{"compound": "rock-salt scandium monoselenide", "system": "ε = +2.4% along [111], all other strain components zero", "method": "PBEsol", "density of states within about 0.2 eV of the Fermi level [states/eV per atom]": 0.608, "mean Fermi velocity [10⁵ m/s]": 6.475, "energy relative to the unstrained cell [meV/atom]": 4.332, "uniaxial stress, positive in tension [GPa]": 2.833}
{"compound": "Nb3TaC3Si", "space_group": "P3m1", "method": "r²SCAN", "density of states within about 0.4 eV of the Fermi level [states/eV per atom]": 0.410}
{"compound": "Zn2As2O7 (zinc pyroarsenate)", "space_group": "C2/m", "method": "r²SCAN", "calculated band gap [eV]": 2.68}
{"compound": "TaNbO5", "space_group": "I4mm", "method": "PBEsol", "volume [Å³/atom]": 18.8}
{"compound": "SiGeN2O", "space_group": "P2_1", "system": "+2% biaxial strain parallel to (100)", "method": "LDA", "calculated smallest direct gap [eV]": 3.494}
{"compound": "In3Al3AsSb5", "space_group": "Pmm2", "method": "LDA", "remark": "doubtful: it includes the strain energy of another functional's geometry", "energy of formation [eV/atom]": -0.16}
{"compound": "CoNiCu", "space_group": "Imm2", "system": "+1.5% biaxial strain parallel to (100)", "method": "PBE", "density of states within about 0.2 eV of the Fermi level [states/eV per atom]": 1.145, "mean Fermi velocity [10⁵ m/s]": 2.413, "spin polarisation near the Fermi level [%]": -72.82, "largest spin moment on one atom [μB]": 1.699}
{"compound": "rock-salt NaCl", "space_group": "Fm-3m", "method": "PET-MAD-S 1.6 (machine-learned potential)", "volume [Å³/atom]": 22.0, "observed": "volume 22.42 Å³/atom (295 K, diffraction)"}
{"compound": "ScGaAl2N4", "space_group": "P4/mmm", "method": "HSE06", "calculated smallest direct gap [eV]": 1.970}
{"compound": "TaMoS2Te2", "space_group": "P-6m2", "system": "ε = +1.6% along [0001], all other strain components zero", "method": "SCAN", "density of states within about 0.2 eV of the Fermi level [states/eV per atom]": 0.679}
{"compound": "WTe2 (tungsten ditelluride)", "system": "isolated sheet", "method": "PBEsol", "mean distance to the nearest neighbour [Å]": 2.716, "height between the outermost atoms [Å]": 3.627, "lattice constant a [Å]": 3.501, "mean distance from the Te site to its 3 nearest neighbours [Å]": 2.716}
{"compound": "CrNiSe2", "space_group": "P-3m1", "system": "at p = 7.5 GPa", "method": "r²SCAN", "net moment [μB/atom]": 0.50}
{"compound": "Heusler LiAg2In", "space_group": "Fm-3m", "system": "uniaxial strain ε = -1% along [111]", "method": "RPBE", "density of states within about 0.2 eV of the Fermi level [states/eV per atom]": 0.278, "mean Fermi velocity [10⁵ m/s]": 12.41}
{"compound": "MgZnO2", "space_group": "P3m1", "system": "+1.5% biaxial strain parallel to (0001)", "method": "rSCAN", "calculated band gap [eV]": 2.31, "observed": "Mg0.5Zn0.5O (alloy): band gap 4.5 eV (film)"}
{"compound": "tetragonal LaOCl", "space_group": "P4/nmm", "method": "PBE", "bulk modulus [GPa]": 68}
{"compound": "La2YTaO7", "space_group": "Cmmm", "system": "at p = 10 GPa", "method": "SCAN", "volume [Å³/atom]": 13.7}
{"compound": "SrAl2HfO6", "space_group": "P4/mmm", "method": "PBE", "volume [Å³/atom]": 10.3}
{"compound": "LiVW2O9", "space_group": "P-3m1", "method": "PBE+U", "lattice constant a [Å]": 5.417, "lattice constant c [Å]": 6.594}
{"compound": "AlNbO4 (aluminum niobate)", "space_group": "P-4m2", "system": "at p = 6 GPa", "method": "optB88-vdW", "remark": "doubtful", "hole mass (harmonic mean over directions) [m_e]": 1.070}
{"compound": "GaAlN2", "space_group": "P3m1", "system": "-2% biaxial strain parallel to (0001)", "method": "GLLB-SC", "hole mass (harmonic mean over directions) [m_e]": 0.707}
{"compound": "lonsdaleite (carbon)", "space_group": "P6_3/mmc", "method": "HSE06@PBE", "calculated smallest direct gap [eV]": 6.287, "observed": "C (diamond, Fd-3m): smallest direct gap 7.4 eV (single crystal, 300 K, type IIa, optical)"}
{"compound": "CsPbF3 (cesium lead fluoride)", "space_group": "I4/mcm", "method": "PBEsol", "remark": "doubtful: it includes the strain energy of another functional's geometry", "energy relative to the Pm-3m structure [meV/atom]": -6.64}
{"compound": "ZrO2 (zirconia)", "space_group": "P4_2/nmc", "system": "+2% biaxial strain parallel to (001), zero out-of-plane strain", "method": "PBE", "mean distance to the nearest neighbour [Å]": 2.097, "shortest distance from Zr to its first shell of neighbours [Å]": 2.097, "longest distance from Zr to its first shell of neighbours [Å]": 2.097}
{"compound": "CsPbI2Br perovskite", "space_group": "P4/mmm", "method": "SCAN", "remark": "doubtful: it includes the strain energy of another functional's geometry", "energy of formation [eV/atom]": -1.34}
{"compound": "stishovite (silica)", "space_group": "P4_2/mnm", "system": "uniaxial strain ε = -2.4% along [110]", "method": "PBEsol", "volume [Å³/atom]": 7.7, "observed": "unstrained SiO2 (P42/mnm): volume 7.75 Å³/atom (diffraction)"}
{"compound": "Nb2TiVO8", "space_group": "Cm", "method": "PBEsol", "largest spin moment on one atom [μB]": 1.634}
{"compound": "CdMnS2", "space_group": "Cm", "system": "uniaxial strain ε = +2.4% along [100]", "method": "PBEsol", "largest spin moment on one atom [μB]": 4.272, "energy relative to the unstrained cell [meV/atom]": 1.886, "uniaxial stress, positive in tension [GPa]": 1.158}
{"compound": "L10 AuCu", "method": "EAM (force field)", "remark": "without LO-TO splitting", "top optical phonon [cm-1]": 196}
{"compound": "Hf2SnGeO8", "space_group": "Immm", "method": "SevenNet-l3i5+D3(BJ) (machine-learned potential)", "remark": "without LO-TO splitting", "top optical phonon [cm-1]": 772}
{"compound": "Dy2FeNi2B6", "space_group": "Cmmm", "method": "PBE", "volume [Å³/atom]": 10.6}
{"compound": "MgH2", "space_group": "Pa-3", "method": "PBE0+D3(BJ)", "calculated smallest direct gap [eV]": 5.238}
{"compound": "B4Al2P5As", "space_group": "Pmm2", "method": "PBEsol", "remark": "doubtful", "elastic Debye temperature [K]": 709.9}